Simulation summary

Calculations on C5H11Cl2N3 [P21] with r²SCAN+rVV10 yield a cell volume per atom of 10 Å³ per atom. Experimentally, it has a volume of 10.08 Å³/atom (150 K, diffraction). Calculations on HfAsSe [Immm] with r2SCAN yield a cell volume per atom of 20 Å³ per atom. With r2SCAN, we obtain for CoRhTe6 [R-3] a cell volume per atom of 24 Å³ per atom. With r²SCAN+rVV10, we obtain for Na2SrCl4 [Cmcm] a cell volume per atom of 24 Å³ per atom. With r²SCAN+rVV10, we obtain for C16H12FIO3S [P-1] a cell volume per atom of 11 Å³ per atom. Calculations on K2PaPo3 [C2/m] with r²SCAN+rVV10 yield a cell volume per atom of 40 Å³ per atom. With r²SCAN+rVV10, we obtain for Y8MgS4 [I4/m] a cell volume per atom of 26 Å³ per atom. With r2SCAN, we obtain for Ga2Al5 [R-3m] a cell volume per atom of 17 Å³ per atom. With r2SCAN, we obtain for MgRuSn [Imma] a cell volume per atom of 20 Å³ per atom. With r²SCAN+rVV10, we obtain for Cs2HfS3 [Cmcm] a cell volume per atom of 33 Å³ per atom. Calculations on Cs2Sc2NpS6 [C2/m] with r²SCAN+rVV10 yield a cell volume per atom of 29 Å³ per atom. With r²SCAN+rVV10, we obtain for Rb2HI [R-3m] a cell volume per atom of 37 Å³ per atom. Calculations on RbYZnBr6 [P312] with r²SCAN+rVV10 yield a cell volume per atom of 35 Å³ per atom. With r2SCAN, we obtain for PtCuAu [I4mm] a cell volume per atom of 15 Å³ per atom. With r²SCAN+rVV10, we obtain for CePrH2Cl4 [P-6m2] a cell volume per atom of 22 Å³ per atom. With r²SCAN+rVV10, we obtain for C13H9ClOS [P21] a cell volume per atom of 11 Å³ per atom. With r²SCAN+rVV10, we obtain for Au3Se5 [P1] a cell volume per atom of 25 Å³ per atom. With r2SCAN, we obtain for La2Fe17C2 [C2/m] a cell volume per atom of 13 Å³ per atom. Calculations on LaPt4ZnAl2 [R-3m] with r2SCAN yield a cell volume per atom of 18 Å³ per atom. With r2SCAN, we obtain for NaSi3As3 [Pbam] a cell volume per atom of 24 Å³ per atom. With r2SCAN, we obtain for Ca2ZnWO6 [C2/m] a cell volume per atom of 12 Å³ per atom. Calculations on Nd2NiO4 [I4/mmm] with r²SCAN+U yield a cell volume per atom of 13 Å³ per atom. Experiment gives it a volume of 12.96 Å³/atom (diffraction). Calculations on Zr2CoRhSb2 [Pm] with r2SCAN yield a cell volume per atom of 20 Å³ per atom. With r²SCAN+rVV10, we obtain for CaLa2N [R3m] a cell volume per atom of 30 Å³ per atom. With r2SCAN, we obtain for Fe4RuAl5 [P4/mmm] a cell volume per atom of 13 Å³ per atom. Calculations on Rb3MoO4 [Pmn21] with r²SCAN+U+rVV10 yield a cell volume per atom of 21 Å³ per atom. Calculations on HfTiPd [P4/nmm] with r2SCAN yield a cell volume per atom of 18 Å³ per atom. With r²SCAN+rVV10, we obtain for La3SnO [C2/m] a cell volume per atom of 29 Å³ per atom. With r²SCAN+U, we obtain for NiCr3(OH)6Cl2 [R-3m] a cell volume per atom of 11 Å³ per atom. With r²SCAN+U, we obtain for KAg2CeI6 [R-3] a cell volume per atom of 45 Å³ per atom. With r2SCAN, we obtain for GaTi3VSe8 [R3m] a cell volume per atom of 22 Å³ per atom. Calculations on NaCuZn2Cl6 [C2/c] with r²SCAN+rVV10 yield a cell volume per atom of 23 Å³ per atom.